compound  space group  functional  result  experimental value
YBi<sub>3</sub>S<sub>6</sub>  P2<sub>1</sub>/m  phonons at Γ and the response to a field (r²SCAN+rVV10)  AMSET input static dielectric constant ε<sub>0</sub> 33.9; effective energy of the polar optical phonons 27 meV  -
orthorhombic-I ZrO<sub>2</sub>  Pbca  r²SCAN+D3  Raman efficiency of the most intense line above 50 cm⁻¹ 124.9 10⁻⁹ per cm and steradian; total Raman scattering efficiency above 50 cm⁻¹ (excluding LO modes) 929.2 10⁻⁹ per cm and steradian; area of the most intense Raman band as a percentage of the total spectral area 13 %; highest zone-centre vibrational wavenumber excluding the longitudinal-optical (LO) shift 793 cm⁻¹  ZrO2 (monoclinic, P21/c): highest zone-centre phonon = 753 cm⁻¹ (powder, Raman spectroscopy)